Computed values

DFT-PBE gives V3HO3 [Pm-3m] an atomic volume of 9 A^3/atom. DFT-r2SCAN predicts that LiNi2CuB2 [P21] has an atomic volume of 10 A^3/atom. DFT-PBE predicts that the Hf-Nb-V compound Hf2NbV6 [P-3m1] has an atomic volume of 16 A^3/atom. DFT-r2SCAN predicts that the barium molybdenum oxide Ba3MoO6 [P21/c] has an atomic volume of 17 A^3/atom. DFT-PBE gives the zirconium iron silicide ZrFe2Si2 [I4/mmm] an atomic volume of 14 A^3/atom. r2SCAN+rVV10 predicts that BaAu2O4 [I41/a] has an atomic volume of 15 A^3/atom. As measured, BaAu2O4 (I41/a) has a volume of 15.14 Å³/atom (diffraction). DFT-r2SCAN predicts that Ca2PdPt2Be [P21/m] has an atomic volume of 18 A^3/atom. DFT-r2SCAN gives the lithium magnesium gold carbide LiMgAuC4 [C2] an atomic volume of 16 A^3/atom. r2SCAN+rVV10 gives Cs2TlBiSb2 [Pmn21] an atomic volume of 40 A^3/atom. DFT-PBE predicts that the lithium lanthanum nickel nitride Li5La2Ni2N4 [I4/mmm] has an atomic volume of 15 A^3/atom. DFT-r2SCAN gives Na8UP [P4/nmm] an atomic volume of 35 A^3/atom. DFT-PBE predicts that AuCu3-type TmTl3 has an atomic volume of 27 A^3/atom. As measured, it has a volume of 25.22 Å³/atom (diffraction).